First-principles data

When ordered CsSnP0.5Sb0.5 (#156) is calculated with HSE06, the theoretical Eg is 0.63 eV.
We ran HISS on Co2NiAl3 (#123) and found that its theoretical Eg is 0.00 eV.
Experimentally, unstrained CsPbCO3F (P-6m2) has a band gap of 4.15 eV. We ran r2SCAN on CsPbCO3F (P-6m2) (+0.5% biaxial strain in the (0001) plane) and found that its theoretical Eg is 4.01 eV.
We ran HSE06 on Cr3Co6In2Ga (#71) and found that its theoretical Eg is 0.00 eV.